Simulation summary

Crystal & Space group & System & Functional & Remark & Result & experiment \\
\hline
rock-salt uranium mononitride & - & - & MACE-MPA-0 (machine-learned potential) & - & volume 14.4 Å³ per atom & volume 14.56 Å³/atom (diffraction) \\
RhV₈ & I4/mmm & substitutional Hf impurity at the vanadium site (next to 8 V), 1 of 24 replaced & DFT-PBEsol & - & substitution energy 0.88 eV & - \\
ordered In₀.₄Al₀.₆Sb & Cm & substitutional Ga impurity at the In site, 1 of 6 replaced & r2SCAN+SOC & doubtful: it includes the strain energy of another functional's geometry & substitution energy 0.04 eV & - \\
As₄Fe (001) & C2/m & 13.9 Å slab & SevenNet-l3i5 (machine-learned potential) & - & surface energy 0.74 J/m² & - \\
wurtzite cadmium(II) telluride & - & substitutional Hg impurity at the Cd site, 1 of 18 replaced & DFT-HSE06 & - & substitution energy 0.66 eV & - \\
Hf₂IrO₈W & Cmm2 & - & DFT-PBEsol & - & lowest optical phonon at the zone centre (negative if imaginary) 98.12 cm⁻¹ & - \\
Au₂In₂Sn (101̄0) & P3̄m1 & 11.9 Å slab & DFT-r2SCAN & - & mean distance to the nearest neighbour 2.770 Å; distance between the film's outermost nuclei 10.74 Å; shortest distance between two atoms 2.696 Å & - \\
CuInSTe & P1 & - & PET-OMat-S+D3(BJ) (machine-learned potential) & - & bulk modulus 58 GPa & - \\
TaVP2O10 & P4mm & - & DFT-r2SCAN & doubtful: the cell and its end members may not have kept one structure & energy of mixing from TaPO5 and VPO5 in the P4/nmm structure 18.04 meV/atom & - \\
HfN₄NbTi₂ & Cmmm & - & DFT-r2SCAN & - & lattice constant a 6.185 Å; lattice constant b 8.719 Å; lattice constant c 3.091 Å & - \\
BaO₆PtRu & P312 & neutral O self-interstitial, 27-atom cell, chemical potentials of the pure elements & SevenNet-l3i5 (machine-learned potential) & - & formation energy 0.84 eV & - \\
AlIrLu (101̄0) & P6̄2m & 12.0 Å slab & DFT-r2SCAN & - & surface energy 1.75 J/m² & - \\
NO₂SrTa & I4cm & - & AK13 & - & theoretical widest gap near the Fermi level 2.045 eV; theoretical gap between filled and empty levels 2.045 eV & NO2SrTa (I4/mcm): band gap 2.1 eV \\
CeSb & Fm-3m & (001) surface, 9.4 Å film & PBEsol+SOC & - & density of states within about 0.2 eV of the Fermi level 4.623 states/eV per atom; largest spin moment on one atom 0.710 μB; largest orbital moment on one atom, in size 0.764 μB & - \\
Cs₂NaO₄V (010) & P2₁/m & 15.3 Å slab & DFT-PBEsol & - & electron affinity 1.66 eV & - \\
alpha-titanium(III) chloride & R3̄ & two-dimensional crystal, thickness of 2 layers & rev-vdW-DF2 & - & work function 5.37 eV & - \\
Cd₃O₁₂Sn₃W & R3 & neutral Cd on the Sn site, 38-atom cell, chemical potentials of the pure elements & DFT-r2SCAN & - & formation energy 4.65 eV & - \\
Co₂Cu₂Ni (110) & I4mm & 5.2 Å slab & DFT-HSE06 & doubtful: it includes the strain energy of another functional's geometry & surface energy 1.47 J/m² & - \\
Ba2NiSbO6 & Fm-3m & - & SCAN & - & formation energy -2.16 eV per atom & - \\
ZrTiAs2 & R3m & (11-20) surface, 5.5 Å film & DFT-r2SCAN & - & work function 4.20 eV & - \\
SSeW & Pnnm & two-dimensional crystal, thickness of 2 layers & sX-LDA & - & theoretical band gap 1.64 eV & SSeW (P3m1): optical gap 1.84 eV (film, 1 layer, photoluminescence band centre) \\
BaCu₂Ni (112̄0) & R3̄m & 4.2 Å slab & DFT-HSE06 & - & work function 3.30 eV & - \\
Li2O & Fm-3m & - & DFT-PBEsol & - & volume 8.0 Å³ per atom & volume 8.19 Å³/atom (diffraction) \\
Ga₃InSe₃Te & Cm & - & r2SCAN+D3(BJ) & - & electron effective mass 0.15 electron masses & - \\